Simulation summary

Within r2SCAN, Cu2 In1 Mg1 Zr8 (I4/mmm, no. 139) is found to have a DOS near E_F (about ±0.4 eV) of 0.789 states/eV per atom.

Cl1 N2 Sr2 (C2/c, no. 15) (-1% biaxial strain in the (001) plane) was studied in MACE-MPA-0 (machine-learned potential), where its E(ε) − E(0) equals 1.202 meV atom⁻¹ and its avg. in-plane stress (+ = tension) equals -0.946 GPa.

Within r2SCAN, La2 O6 Pd1 Zn1 (R3̄, no. 148) is found to have a m_h* (harmonic average over directions) of 2.383 m0, a G_Hill of 63.04 GPa, a Young's modulus E in the Hill approximation of 168.1 GPa, a single-crystal elastic constant C11 of 262.5 GPa and a single-crystal elastic constant C12 of 139.6 GPa.

Within PBEsol, Al2 Ba1 Hg2 Mg1 (P3̄m1, no. 164) is found to have a single-crystal elastic constant C33 of 73.99 GPa, a single-crystal elastic constant C44 of 15.70 GPa, a ν_VRH of 0.301, a polycrystalline P-wave velocity of 3.430 km/s, a transverse sound velocity v_t of the polycrystalline aggregate of 1.831 km/s and an elastic Debye temperature θ_D of 210.3 K.

Experimentally, Be1 Se1 (F-43m) has a highest zone-centre phonon of 501 cm⁻¹ (film, Raman scattering). Within PBEsol, Be1 Se1 (P4₂/mnm, no. 136) (-1% uniaxial strain along [001]) (remark: without LO-TO splitting) is found to have an ω_max(Γ) of 575 cm^-1.

Within PET-MAD-S 1.6 (machine-learned potential), At2 Cs1 Fr1 (P4/mmm, no. 123) (-0.8% biaxial strain in the (001) plane) is found to have a volume per atom of 58 A^3/atom.

Within PBEsol, Pb6 S5 (C2/m, no. 12) (+2% biaxial strain in the (001) plane, other dimensions held) is found to have a DOS near E_F (about ±0.4 eV) of 0.203 states/eV per atom, an E(ε) − E(0) of 6.104 meV atom⁻¹ and an avg. in-plane stress (+ = tension) of 1.763 GPa.

Cs1 Cu1 Se1 (Cmcm, no. 63) was studied in HSE06, where its density equals 3.483 g/cm³, its average nearest-neighbor distance equals 2.714 Å, its cell parameter a equals 7.202 Å, its c lattice constant equals 5.822 Å and its mean Se-site bond distance (CN = 2) equals 2.276 Å.